Computed values

PBE+D3(BJ) gives a sheet of SnSSe (P3m1) (5 layers) a calculated smallest valence-to-conduction band gap at the same k-point of 0.998 eV.
DFT-LDA gives the (100) facet of PtCu3 (#10) (slab thickness = 12.6 Å) a mean density of states in a window of roughly ±0.2 eV centred on E_F of 0.445 states/eV per atom.
MACE-MPA-0 (machine-learned potential) gives rock-salt PbTe (Fm-3m) a mean atomic volume of 35 Å^3/atom. In experiments on PbTe (Fm-3m), the volume is 33.36 Å³/atom (120 K, diffraction).
DFT (PBEsol) gives a neutral N-on-P antisite in Al2NP (P3m1) (36-atom cell, from the pure elements) a formation energy E_f of -2.1 eV.
GFN1-xTB (tight binding) gives Si5Ge3 (#8) an alloy formation energy referenced to the C2/m phases of silicon and germanium of -71.18 meV/atom.
HSE06@PBE predicts that the (10-10) facet of Al5GaN6 (#157) (slab thickness = 4.7 Å) has a VBM depth below vacuum of 6.3 eV.
DFT (PBEsol) gives a neutral missing Ru atom (v_Ru) in RuB2 (#59) (24-atom supercell, B-rich conditions) a formation energy E_f of 3.4 eV.
r²SCAN+D3(BJ) gives a nanosheet of YBr (#164) (1 ML) a heat of formation of -1.5 eV/atom.
DFT (PBEsol) predicts that a neutral missing Cl atom (v_Cl) (3-fold site) in cotunnite (PbCl2) (24-atom supercell, Cl-rich conditions) has a formation energy E_f of 3.2 eV.
revPBE+D3(BJ) gives the (11-20) facet of SrCu2Ga (#166) (slab thickness = 6.4 Å) a mean density of states in a window of roughly ±0.2 eV centred on E_F of 0.636 states/eV per atom.
optB88-vdW predicts that Ca2AsP5 (#8) has a mean atomic volume of 21 Å^3/atom.
DFT (r2SCAN) gives Cu substituting for Ag in AgCrSe2 (R3m) (1 in 7) an a of 3.730 angstrom, a c-axis lattice parameter of 20.79 angstrom, an avg. dopant–NN distance (4 neighbors) of 2.547 angstrom and a relative change in volume per atom of -1.288 %.
DFT (r2SCAN) gives an In dopant on an Al site (In_Al) (next to 9 Al and 5 Ru) in Ru2Al3 (#139) (site fraction 1/27) an energy of substitution of 2.0 eV.
MACE-MPA-0+D3(BJ) (machine-learned potential) gives cubic CsPbCl3 (Pm-3m) a mean atomic volume of 37 Å^3/atom. Measurements on it find a volume of 35.22 Å³/atom (diffraction).
vdW-DF gives Ti2VN3 (I4/mmm) a mean density of states in a window of roughly ±0.2 eV centred on E_F of 0.599 states/eV per atom.
DFT (PBE) gives a neutral Nb vacancy in TaNbC (P3m1) (27-atom cell) an average displacement of first-nearest-neighbor atoms away from the defect site of 0.080 angstrom and a maximum host-atom displacement of 0.080 angstrom.
PET-MAD-S 1.6 (machine-learned potential) predicts that GaAlSbAs (I212121) has a modulus of rigidity (Hill average) of 33.86 GPa, a Young's modulus (Voigt–Reuss–Hill average) of 85.03 GPa, a highest Gamma-point phonon wavenumber of the calculated cell of 350.6 cm-1 and a ΔE_mix vs. P-4m2 GaAlAs2 and P-4m2 GaAlSb2 of 18.27 meV/atom.
DFT (PBEsol) gives a (0001) surface slab of W2Mo5 (roughly 13 Å in thickness, a {111} face of the cubic parent, outermost molybdenum substituted with rhenium) a mean density of states in a window of roughly ±0.2 eV centred on E_F of 0.641 states/eV per atom.
PET-OMat-S (machine-learned potential) gives Hf4TiCrC2N4 (#38) a mean atomic volume of 11 Å^3/atom.
DFT (PBEsol) gives Ba3Zr2SnO9 (#164) a heat of formation of -3.0 eV/atom.
HSE06+D3(BJ) predicts that Mg2Zn2SiGeS8 (#12) has a calculated band-gap energy of 0.9 eV.
DFT (PBEsol) predicts that a (111) surface slab of Cu (t ≈ 10 Å, outermost Cu atoms replaced with Au) has a mean density of states in a window of roughly ±0.2 eV centred on E_F of 0.290 states/eV per atom.
HSE03 gives the (10-10) facet of wurtzite AlAs (#186) (slab thickness = 10.5 Å) an electron affinity of 3.6 eV. When AlAs (F-43m) is measured, the electron affinity is 3.5 eV (approximate value).
MACE-MPA-0+D3(BJ) (machine-learned potential) predicts that LaSbO4 (Pbcn) has a heat of formation of -2.6 eV/atom.